Simulation summary

r2SCAN meta-GGA predicts that a Ge atom occupying a Cd lattice site in cadmium(II) telluride (1/16 substitution) has an a of 6.577 Å, a ⟨d⟩ from the doped site to its 4 NNs of 2.898 Å and a volume change per atom of 0.636 %.
HSE06 hybrid DFT predicts that an As atom occupying an O lattice site (next to 1 Te) in gamma-tellurium(IV) oxide (P2$_{1}$2$_{1}$2$_{1}$, #19) (1/16 substitution) has an a of 4.572 Å, a unit-cell edge length b of 5.079 Å, a length of lattice vector c of 9.156 Å, an average distance from the dopant site to its nearest neighbor of 2.556 Å and a volume change per atom of 7.583 %.
HSE06+D3 gives Na substituting for Li in LiH3NI (P21) (1 in 12) an a of 4.527 Å, a unit-cell edge length b of 6.005 Å, a length of lattice vector c of 7.485 Å, an average distance from the dopant site to its nearest neighbor of 2.328 Å and a volume change per atom of 1.995 %.
r2SCAN meta-GGA predicts that a Sb atom occupying a Cu lattice site in tetragonal SrCuO$_{2}$ (25% Sb-doped) has an a of 4.000 Å, a length of lattice vector c of 3.478 Å, a ⟨d⟩ from the doped site to its 4 NNs of 2.062 Å and a volume change per atom of 5.751 %.
r2SCAN meta-GGA gives Ru substituting for Ti (15-fold site) in Ti5Si3 (P63/mcm) (1 in 20) an a of 7.438 Å, a length of lattice vector c of 5.100 Å, a ⟨d⟩ from the doped site to its 15 NNs of 2.962 Å and a volume change per atom of -0.971 %.
r2SCAN meta-GGA predicts that ZrMoO5 (C2/c) has an a of 8.261 Å, a unit-cell edge length b of 8.180 Å, a length of lattice vector c of 7.812 Å, a volumetric mass density of 3.844 g cm⁻³, an average distance from each atom to its closest neighbor of 1.829 Å and an interaxial angle β in the conventional cell of 119.0 °.
r2SCAN meta-GGA predicts that a Pd atom occupying an Ag lattice site in NiAgCu$_{2}$In$_{2}$ (P3m1, #156) (1/6 substitution) has an a of 4.427 Å, a length of lattice vector c of 5.393 Å, a ⟨d⟩ from the doped site to its 14 NNs of 2.868 Å and a volume change per atom of -0.517 %.
DFT (PBEsol) predicts that Mn substituting for Ru (site 2 of 2) in Ru3Ni2Al5 (P2/m) (11.1% Mn) has an a of 6.474 Å, a unit-cell edge length b of 3.011 Å, a length of lattice vector c of 6.478 Å, a ⟨d⟩ from the doped site to its 14 NNs of 2.720 Å and a volume change per atom of -0.200 %.
HSE06 hybrid DFT predicts that a S atom occupying an O lattice site (next to 1 Fe) in K$_{2}$NaFeO$_{3}$ (Cmme, #67) (1/12 substitution) has an a of 6.258 Å, a unit-cell edge length b of 11.13 Å, a length of lattice vector c of 6.851 Å, an average distance from the dopant site to its nearest neighbor of 2.300 Å and a volume change per atom of 4.113 %.
r2SCAN meta-GGA gives VFeGa (I4mm) an a of 2.848 Å, a length of lattice vector c of 9.058 Å, a volumetric mass density of 7.979 g cm⁻³, an average distance from each atom to its closest neighbor of 2.441 Å and a smallest interatomic separation of 2.401 Å.
r2SCAN meta-GGA predicts that Bi substituting for Ta in Ta2VO6 (P42/mnm) (1 in 8) (remark: not the ground state) has an a of 4.772 Å, a length of lattice vector c of 9.292 Å, a ⟨d⟩ from the doped site to its 6 NNs of 2.272 Å and a volume change per atom of 1.980 %.
In the lab, TbNi2Si2 (I4/mmm) shows a = 3.952, c = 9.542 Å (diffraction). DFT (PBEsol) gives TbNi2Si2 (No. 139) an a of 3.915 Å, a length of lattice vector c of 9.436 Å, a volumetric mass density of 7.634 g cm⁻³, an average distance from each atom to its closest neighbor of 2.426 Å and a smallest interatomic separation of 2.278 Å.